{"formula": "antifluorite Be2C", "observed": "volume 6.77 Å³/atom (diffraction)", "xc": "r2SCAN+rVV10", "cell volume per atom [Å^3/atom]": 7}
{"formula": "NaO3V", "sg": "#8", "case": "no spin", "observed": "NaO3V (Cc): volume 13.74 Å³/atom (diffraction)", "xc": "DFT-r2SCAN", "cell volume per atom [Å^3/atom]": 12}
{"formula": "Tb2TeO6", "sg": "P-31m", "xc": "DFT-r2SCAN", "cell volume per atom [Å^3/atom]": 13}
{"formula": "FeV3Zr2", "sg": "#166", "xc": "DFT-PBE", "cell volume per atom [Å^3/atom]": 16}
{"formula": "BaF8Mn2", "sg": "#2", "xc": "r2SCAN+rVV10", "cell volume per atom [Å^3/atom]": 14}
{"formula": "K5As2O4(N3)3", "sg": "Cm", "xc": "r2SCAN+rVV10", "cell volume per atom [Å^3/atom]": 18}
{"formula": "Be2CaPt3", "sg": "#191", "xc": "DFT-r2SCAN", "cell volume per atom [Å^3/atom]": 15}
{"formula": "As2RaRb4", "sg": "#11", "xc": "r2SCAN+rVV10", "cell volume per atom [Å^3/atom]": 40}
{"formula": "Cs2O", "sg": "#58", "observed": "Cs2O (R-3m): volume 33.10 Å³/atom (diffraction)", "xc": "r2SCAN+rVV10", "cell volume per atom [Å^3/atom]": 31}
{"formula": "CrF5In", "sg": "#15", "xc": "r2SCAN+U+rVV10", "cell volume per atom [Å^3/atom]": 14}
{"formula": "InMnO3", "sg": "#146", "xc": "r2SCAN+U", "cell volume per atom [Å^3/atom]": 11}
{"formula": "Na2PtS2", "sg": "#71", "xc": "DFT-r2SCAN", "cell volume per atom [Å^3/atom]": 20}
{"formula": "Nb3Ni4Sb4", "sg": "#25", "case": "no spin", "xc": "DFT-r2SCAN", "cell volume per atom [Å^3/atom]": 19}
{"formula": "Cl10Fe2Hf", "sg": "#12", "xc": "r2SCAN+rVV10", "cell volume per atom [Å^3/atom]": 24}
{"formula": "AlNaNi2O4", "sg": "#65", "xc": "r2SCAN+U", "cell volume per atom [Å^3/atom]": 9}
{"formula": "Ag2Hg3Pd7Te4", "sg": "#10", "xc": "r2SCAN+rVV10", "cell volume per atom [Å^3/atom]": 19}
{"formula": "GeNa2Si", "sg": "#15", "xc": "DFT-r2SCAN", "cell volume per atom [Å^3/atom]": 24}
{"formula": "wurtzite-derived BeN2Si", "observed": "volume 8.36 Å³/atom (diffraction)", "xc": "DFT-PBE", "cell volume per atom [Å^3/atom]": 8}
{"formula": "MnNaSb", "sg": "#129", "xc": "DFT-HSE06", "cell volume per atom [Å^3/atom]": 26}
{"formula": "FeNNi", "sg": "#123", "xc": "DFT-PBE", "cell volume per atom [Å^3/atom]": 10}
{"formula": "MnSb5U3", "sg": "#193", "xc": "DFT-PBE", "cell volume per atom [Å^3/atom]": 24}
{"formula": "MoO6TeZn", "sg": "#18", "observed": "volume 13.16 Å³/atom (293 K, diffraction)", "xc": "DFT-PBE", "cell volume per atom [Å^3/atom]": 14}
{"formula": "SrMoCl4", "sg": "P4/mmm", "xc": "rev-vdW-DF2", "cell volume per atom [Å^3/atom]": 27}
{"formula": "GdPt2Zn", "sg": "#225", "xc": "DFT-PBE", "cell volume per atom [Å^3/atom]": 19}